tetragonal CuPt (001) in I4₁/amd, film thickness 20.9 Å; WC; density of states within about 0.2 eV of the Fermi level 1.025 states/eV per atom
triclinic Al₃CaGe in P1, As substitutional on Ge, 20% As substitution; PBEsol; lattice constant a 4.221 Å; lattice constant b 4.237 Å; lattice constant c 6.334 Å; mean distance from the doped site to its 5 nearest neighbours 2.689 Å; change in volume per atom 0.015 %
tetragonal AgZnCuY₃ in I4/mmm; r²SCAN; formation energy -0.3 eV per atom
PtCu6 in R-3m; r²SCAN; lattice constant a 4.086 Å; lattice constant c 17.61 Å; density 11.28 g/cm³; mean distance to the nearest neighbour 2.440 Å; shortest distance between two atoms 2.401 Å
cubic InPdPtSc (110) in F4̄3m, film thickness 9.2 Å; r2SCAN+SOC (remark: doubtful); density of states within about 0.2 eV of the Fermi level 0.460 states/eV per atom
tetragonal TaCaNO₂ in I4/mcm; TASK; theoretical band gap 1.8 eV; vs observed: TaCaNO2 (Pnma): optical gap = 2.4 eV (powder, diffuse reflectance onset)
trigonal In₃FeSc₃Ge₂ in P31m; r²SCAN; density of states within about 0.4 eV of the Fermi level 0.380 states/eV per atom
NiPt in C2/m; BEEF-vdW; density of states within about 0.4 eV of the Fermi level 1.426 states/eV per atom; spin polarisation near the Fermi level -45.17 %; largest spin moment on one atom 0.759 μB; vs observed: Ni0.5Pt0.5 (alloy, Fm-3m): ordered moment = 0.28 μB (for Ni, magnetic diffuse neutron scattering)
monoclinic Cu₃Pt₄Cr in C2/m, Ni substitutional on Cu (next to 4 Cr and 8 Pt), 1 of 12 replaced; r²SCAN; density of states within about 0.4 eV of the Fermi level 0.658 states/eV per atom; net spin moment of the cell 13.59 μB; largest spin moment on one atom 2.989 μB
RbO8 in C2/m, (100) surface, 10.5 Å film; PBEsol; surface energy 0.0 J/m²
LiNbO3-type MgTiO3 in R3c; MACE-MPA-0+D3(BJ) (machine-learned potential); formation energy -3.2 eV per atom; vs observed: MgTiO3 (R-3): formation enthalpy = -3.26 eV/atom (298 K, Kubaschewski's thermochemical tables)
orthorhombic MnFeVGeN in Fmmm; r²SCAN; density of states within about 0.4 eV of the Fermi level 0.608 states/eV per atom; spin polarisation near the Fermi level -32.55 %; largest spin moment on one atom 3.074 μB
PtBa₂, (112̄0)-oriented slab, around 9 angstroms thick, outermost platinum swapped out for cobalt; HSE06; theoretical band gap 0.0 eV
rhombohedral AuBa₂N in R3m; BEEF-vdW; theoretical smallest direct gap 0.972 eV
monoclinic Pt₆ScY₅ in C2/m, neutral Y vacancy (next to 8 Pt, 2 Sc and 4 Y), 24-atom supercell, referenced to the pure elements; vdW-DF-C09 (remark: doubtful: it includes the strain energy of another functional's geometry); formation energy 2.7 eV
tetragonal TiHf₄N₄ (001) in I4/m, film thickness 4.5 Å; TM; density of states within about 0.2 eV of the Fermi level 0.433 states/eV per atom
HfTa4Nb2C7 in C2/m; r²SCAN; lattice constant a 13.85 Å; lattice constant b 3.173 Å; lattice constant c 7.783 Å
tetragonal SnGeSi₄N₈ in I4̄, neutral native Ge interstitial, 28-atom simulation cell; evGW@r2SCAN; theoretical widest gap near the Fermi level 1.529 eV; theoretical gap between filled and empty levels 1.529 eV
tetragonal Bi₂Ba₄S in I4/mmm; SOGGA; formation energy -1.2 eV per atom
SrMg2Sn4 in P-1, neutral Mg vacancy, 28-atom cell; r²SCAN; mean outward shift of the defect site's first shell of neighbours -0.020 Å; largest shift of a host atom 0.290 Å
MgCr2Te4 in I41/amd; B3PW91; theoretical widest gap near the Fermi level 1.058 eV; theoretical gap between filled and empty levels 1.058 eV; largest spin moment on one atom 3.230 μB
orthorhombic Cu₃Ag₇ in Amm2; PET-OMAD-S (machine-learned potential); bulk modulus 123 GPa
orthorhombic ZrLu₂O₅ (001) in Cmcm, film thickness 5.4 Å; HISS+SOC; ionization energy 5.7 eV
ZrHf₃S₂Se₆, 2D sheet; SCAN+rVV10; ionization energy 6.1 eV
orthorhombic Hg₂Ba in Imma, Ga substitutional on Hg, 1 of 16 replaced; HSE06; substitution energy 0.2 eV
In6AlSb7 in R3, neutral Sb vacancy (site 3 of 3), 42-atom cell, from the pure elements; SOGGA (remark: doubtful: it includes the strain energy of another functional's geometry); formation energy 2.7 eV
cubic SnBeLi₂ in F4̄3m; PBEsol; density of states within about 0.4 eV of the Fermi level 0.055 states/eV per atom
monoclinic Pd₃SrP in C2/m, neutral Pd vacancy (12-fold site), 30-atom simulation cell; r²SCAN; density of states within about 0.4 eV of the Fermi level 0.407 states/eV per atom
orthorhombic CuSn₃O₄ in Amm2, 2D sheet, 1 monolayer; r2SCAN+rVV10; density of states within about 0.2 eV of the Fermi level 0.091 states/eV per atom
monoclinic Y₄Ge₇ in P2₁, Sb substitutional on Ge (site 2 of 7), 1 of 28 replaced; r²SCAN (remark: doubtful: the cells may differ in a second way, such as a distortion that only some of them made, so their differences needn't come from the stated change); substitution energy 0.2 eV
rhombohedral Al₂Cu₂Pt₃ in R3m, Ag substitutional on Pt (next to 3 Al, 3 Cu and 6 Pt), 8.33% Ag substitution; BEEF-vdW; density of states within about 0.4 eV of the Fermi level 0.419 states/eV per atom
Al2PAs in P1, S substituting for As (site 4 of 4), 1 in 8; HSE06; theoretical widest gap near the Fermi level 2.124 eV; theoretical gap between filled and empty levels 0.000 eV